GGA-PBEsol gives SrCd2P2 in P-3m1 an atomic volume of 23.2 Å³ per atom. r²SCAN gives rhombohedral sodium azide in #166 (-0.8% equibiaxial strain in (0001)) an atomic volume of 14.0 Å³ per atom. rev-vdW-DF2 predicts that cubic Ti3Sb has an atomic volume of 17.4 Å³ per atom. In experiments on it, the volume is 17.76 Å³/atom (diffraction). GGA-PBEsol gives hafnon (hafnium silicate) (at 12 GPa) an atomic volume of 10.3 Å³ per atom. In experiments on HfSiO4 (I41/amd) at ambient pressure, the volume is 10.73 Å³/atom (diffraction). r²SCAN gives zinc blende aluminum arsenide in #216 (at 6 GPa) an atomic volume of 21.4 Å³ per atom. In the lab, AlAs (F-43m) at ambient pressure shows a volume of 22.67 Å³/atom (diffraction). Tersoff (force field) predicts that tetragonal ordered Ge0.75Si0.25 in #115 has an atomic volume of 21.9 Å³ per atom. MACE-MPA-0 (machine-learned potential) predicts that cubic BAs in F-43m (at 10 GPa) has an atomic volume of 13.2 Å³ per atom. When BAs (F-43m) at ambient pressure is measured, the volume is 13.63 Å³/atom (diffraction). GGA-PBEsol predicts that Ag in Fm-3m (-3% biaxial strain in the (001) plane) has an atomic volume of 16.4 Å³ per atom. In the lab, unstrained Ag (Fm-3m) shows a volume of 16.87 Å³/atom (diffraction). r²SCAN gives CaC2-type lanthanum dicarbide an atomic volume of 17.1 Å³ per atom. When it is measured, the volume is 16.95 Å³/atom (diffraction). PW91 predicts that hexagonal C2 Hf1 in #191 has an atomic volume of 9.8 Å³ per atom. GGA-PBEsol gives rhombohedral C2 Ta1 Ti1 in #166 an atomic volume of 10.4 Å³ per atom. PET-MAD-S 1.6+D3(BJ) (machine-learned potential) gives trigonal ordered Mg0.5Zn0.5Se in #156 (-1% equibiaxial strain in (0001)) an atomic volume of 23.8 Å³ per atom. GGA-PBEsol predicts that akimotoite (magnesium metasilicate) in #148 (at 3 GPa) has an atomic volume of 8.7 Å³ per atom. As measured, MgSiO3 (R-3) at ambient pressure has a volume of 8.75 Å³/atom (diffraction). PET-OMat-S+D3(BJ) (machine-learned potential) gives c-boron nitride (+3% equibiaxial strain in (001)) an atomic volume of 6.1 Å³ per atom. Experiment gives unstrained BN (F-43m) a volume of 5.91 Å³/atom (diffraction). GGA-PBEsol gives orthorhombic Ag1 Mo1 in #51 an atomic volume of 15.8 Å³ per atom. GGA-PBE predicts that CaZn2Sb2 in P-3m1 has an atomic volume of 26.5 Å³ per atom. In the lab, it shows a volume of 25.50 Å³/atom (diffraction).